GGA-PBEsol gives InGa4PSb4 (space group R3m) (+3% biaxial strain in the (10-10) plane, other dimensions held) an average nearest-neighbor distance of 2.641 Å, a shortest center-to-vertex distance in the In coordination polyhedron of 2.587 Å and a distance from indium to the furthest atom in its first coordination sphere of 2.786 Å. r²SCAN gives Sc2BiAlO6 (space group P-6m2) (remark: doubtful) an average electron effective mass of 2.31 m₀. PET-OMAD-S (machine-learned potential) gives Mo1 O12 W3 (space group R-3) (remark: without LO-TO splitting) an ω<sub>max</sub>(Γ) of 995 cm^-1. LDA gives hcp Cu an atomic volume of 10.9 Å³ per atom. In experiments on Cu (Fm-3m), the volume is 11.83 Å³/atom (diffraction). LAK gives C1 N4 Ti5 (space group C2/m) (remark: doubtful: it includes the strain energy of another functional's geometry) an E<sub>f</sub> of -1.67 eV atom⁻¹. GGA-PBEsol predicts that S9 Se1 Sn4 V1 (space group P3m1) (-2.4% biaxial strain in the (0001) plane) has a density of states within about 0.4 eV of the Fermi energy of 0.163 states/eV per atom, a spin polarization around the Fermi energy of 73.05 % and a largest atomic spin magnetic moment of 1.122 Bohr magnetons. r²SCAN predicts that Ag2 Au1 Cu1 In1 (space group R3m) (at 4 GPa) has a unit cell dimension a of 2.963 Å, a lattice parameter c of 33.29 Å, a mass per unit volume of 11.63 g/cm3, an average nearest-neighbor distance of 2.745 Å, a shortest center-to-vertex distance in the In coordination polyhedron of 2.717 Å and a distance from indium to the furthest atom in its first coordination sphere of 2.963 Å. GGA-PBEsol predicts that In1 O6 Sr2 Ta1 (space group P4/mmm) has an E<sub>f</sub> of -2.69 eV atom⁻¹. GGA-PBEsol predicts that AuCu3-type LaSn<sub>3</sub> has a unit cell dimension a of 4.727 Å, a mass per unit volume of 7.784 g/cm3 and an average nearest-neighbor distance of 3.342 Å. In the lab, LaSn3 (Pm-3m) shows a = 4.77 Å (L1_2). GGA-PBE predicts that As1 In2 Sb1 (space group P-4m2) (on the lattice of Ga2SbAs) has an average nearest-neighbor distance of 2.562 Å and a mean distance between the indium site and the 4 closest atoms of 2.594 Å. PET-OMat-S (machine-learned potential) predicts that Zr4PtZn (space group C2/m) (+2% uniaxial strain along [100]) has an atomic volume of 20.4 Å³ per atom. rigid-ion Morse (force field) gives rhombohedral BaTiO<sub>3</sub> (remark: doubtful) an atomic volume of 12.8 Å³ per atom. In experiments on it, the volume is 12.84 Å³/atom (diffraction). GFN1-xTB (tight binding) gives SnSi4C7 (space group P-6) an atomic volume of 13.3 Å³ per atom. PBE+U predicts that O5 Ta1 V1 (space group P2/m) has a calculated band gap of 0.74 eV. GGA-PBE gives Al3 Co14 Tm2 (space group R-3m) an E<sub>f</sub> of -0.21 eV atom⁻¹. GGA-PBE gives rocksalt NbC (-3% biaxial strain in the (111) plane) a calculated band gap of 0.00 eV. As measured, unstrained NbC (Fm-3m) has a band gap of 0 eV (a metal, no gap). PET-MAD-S 1.6 (machine-learned potential) gives Pt7PdGeSi7 (space group Pm) (+1% biaxial strain in the (001) plane) an atomic volume of 15.4 Å³ per atom. r²SCAN predicts that beta-NiZn (space group Pm-3m) (-1.2% uniaxial strain along [001]) has a density of states within about 0.2 eV of the Fermi energy of 0.556 states/eV per atom, an average v<sub>F</sub> of 4.879 10⁵ m/s and a uniaxial stress (tension positive) of 0.031 GPa. TPSS predicts that As1 Nb2 P1 (space group Imm2) (-1% uniaxial strain along [100]) (remark: doubtful) has a density of states within about 0.2 eV of the Fermi energy of 0.177 states/eV per atom. GGA-PBEsol predicts that Ba1 S1 (space group P6<sub>3</sub>/mmc) (started as NiAs type) has an atomic volume of 32.0 Å³ per atom. In experiments on Ba1 S1 (Fm-3m), the volume is 32.58 Å³/atom (diffraction). PBE+D3(BJ) predicts that Hf2 S1 Se3 (space group P3m1) has a mass per unit volume of 7.363 g/cm3, an average nearest-neighbor distance of 2.622 Å, a unit cell dimension a of 3.684 Å, a lattice parameter c of 12.01 Å and a mean distance between the hafnium site and the 6 closest atoms of 2.634 Å. LDA predicts that F8 Hf1 Zr1 (space group C222) has an atomic volume of 11.3 Å³ per atom. GGA-PBEsol gives a two-dimensional structure of Re1 Se4 W1 (+2.4% biaxial strain in its plane) a workfunction of 4.78 eV. GGA-PBEsol gives Bi1 Na3 (space group Fm-3m) (remark: without LO-TO splitting) an ω<sub>max</sub>(Γ) of 156 cm^-1. GGA-PBEsol gives Si4 Ta1 Ti1 (space group Amm2) a mass per unit volume of 6.621 g/cm3, an average nearest-neighbor distance of 2.503 Å, a unit cell dimension a of 3.576 Å, a b-axis lattice constant of 3.529 Å, a lattice parameter c of 13.56 Å and a mean distance between the tantalum site and the 10 closest atoms of 2.697 Å. HSE06@PBE gives As1 B1 (space group P-6m2) a calculated E<sub>g</sub>^dir of 1.091 eV. Experiment gives As1 B1 (zinc blende, F-43m) a smallest direct gap of 4.12 eV (300 K, spectroscopic ellipsometry). GGA-PBEsol gives Ca1 O6 Sr1 Ti2 (space group I-42m) a lowest Γ-point phonon frequency excluding acoustic modes (imaginary reported as negative) of -81.90 cm^-1. vdW-DF-C09 gives O6 Pb2 Ti1 Zr1 (space group Amm2) (-2% uniaxial strain along [100]) (remark: doubtful) an orientationally averaged effective hole mass (harmonic average) of 0.553 m₀. revPBE gives CdZnSn2O6 (space group R3) an E<sub>f</sub> of -1.31 eV atom⁻¹. GGA-PBEsol predicts that Bi1 K1 Mg1 (space group P4/nmm) (remark: doubtful) has an orientationally averaged effective hole mass (harmonic average) of 0.143 m₀. GGA-PBE predicts that rutile SnO<sub>2</sub> has a calculated band gap of 0.68 eV. Experimentally, it has a band gap of 3.5 eV (rutile). GGA-PBEsol gives CuSbS2 (space group Pnma) a unit cell dimension a of 6.011 Å, a b-axis lattice constant of 3.765 Å, a lattice parameter c of 14.14 Å, a mass per unit volume of 5.177 g/cm3, an average nearest-neighbor distance of 2.321 Å and a shortest center-to-vertex distance in the S coordination polyhedron of 2.258 Å. In experiments on it, a = 6.021, b = 3.802, c = 14.501 Å (orthorhombic chalcostibite, powder XRD, on the paper's own axes) and the density is 4.98 g/cm³ (orthorhombic).